When Ni4KAs2 (R-3m) is calculated with r2SCAN, the theoretical band-gap energy is 0.00 eV.
When pyrochlore Zr2Nd2O7 is calculated with HSE06 (remark: 4f levels left out), the theoretical band-gap energy is 5.12 eV.
We ran HSE06 on 1T-ZrS2 and found that its theoretical band-gap energy is 1.75 eV. Experimentally, it has a band gap of 1.78 eV (single crystal, optical absorption).
We ran HSE06 on YSbO4 (P2/c) and found that its theoretical band-gap energy is 4.61 eV.
When Na2SiO3 (Cmc21) (no spin) is calculated with r2SCAN, the theoretical band-gap energy is 4.64 eV.
When Ga4P3SCl (Pca2_1) is calculated with r2SCAN+D4, the theoretical band-gap energy is 2.22 eV.
We ran HSE06 on SnCdLi2S4 (Pmn2_1) and found that its theoretical band-gap energy is 3.10 eV. Experimentally, it has a band gap of 3.26 eV (orthorhombic).
We ran G0W0 with spin-orbit coupling on SnNa2TeO6 (P2_1/c) and found that its theoretical band-gap energy is 3.67 eV.
We ran r2SCAN on AlV5 (P-3m1) and found that its theoretical band-gap energy is 0.00 eV.
We ran r2SCAN+rVV10 on Pb2HgO2I2 (C2/m) and found that its theoretical band-gap energy is 2.07 eV.
We ran HSE06 on SrRbI3 (Pnma) and found that its theoretical band-gap energy is 5.01 eV.
When CaClF3 (Amm2) is calculated with r2SCAN, the theoretical band-gap energy is 3.00 eV.